Simulation summary

Task: estimate the r²SCAN result for intermetallic NiIr₂Zn [No. 123].
Answer: average volume per atom 12.9 Å³/atom

Task: estimate the r²SCAN result for the strontium iron phosphide SrFe₂P₂ [No. 139].
Answer: average volume per atom 17.7 Å³/atom

Q: What does r2SCAN+rVV10 give for Th₂Ge₂Te [No. 139]?
A: The average volume per atom is 28.6 Å³/atom.

Q: What does r²SCAN give for the potassium sodium mercury fluoride KNaHg₂F₆ [No. 26]?
A: The average volume per atom is 16.0 Å³/atom.

Task: estimate the r2SCAN+rVV10 result for the strontium titanium oxide SrTiO₃ [No. 167].
Answer: average volume per atom 11.8 Å³/atom
Experiment gives SrTiO3 (Pm-3m) a volume of 11.91 Å³/atom (diffraction).

Q: What does r²SCAN give for NpAsS [P21/m]?
A: The average volume per atom is 21.9 Å³/atom.

Task: estimate the r²SCAN result for K₃VO₄·3H₂O [No. 146].
Answer: average volume per atom 13.8 Å³/atom

Q: What does r²SCAN give for SrBiAsO6 [P312]?
A: The average volume per atom is 14.2 Å³/atom.

Q: What does r2SCAN+rVV10 give for Pb₂BI₇ [No. 1]?
A: The average volume per atom is 46.8 Å³/atom.

Task: estimate the r²SCAN result for intermetallic Y₅Pd₂Tl [No. 140].
Answer: average volume per atom 26.1 Å³/atom

Task: estimate the r²SCAN result for LuBi(PO₄)₂ [No. 119].
Answer: average volume per atom 12.3 Å³/atom

Q: What does r²SCAN give for the gadolinium chromium germanide GdCrGe₃ [No. 194]?
A: The average volume per atom is 18.6 Å³/atom.

Task: estimate the r²SCAN result for LaIrGaSn2 [P4/nmm].
Answer: average volume per atom 23.4 Å³/atom

Q: What does r2SCAN+rVV10 give for BiHgO2Cl [P21/m]?
A: The average volume per atom is 19.2 Å³/atom.

Task: estimate the r2SCAN+rVV10 result for EuAgBi [P63/mmc].
Answer: average volume per atom 27.8 Å³/atom
Measurements on it find a volume of 27.94 Å³/atom (diffraction).

Task: estimate the GGA-PBE result for Ba2Rh [Fm-3m].
Answer: average volume per atom 36.1 Å³/atom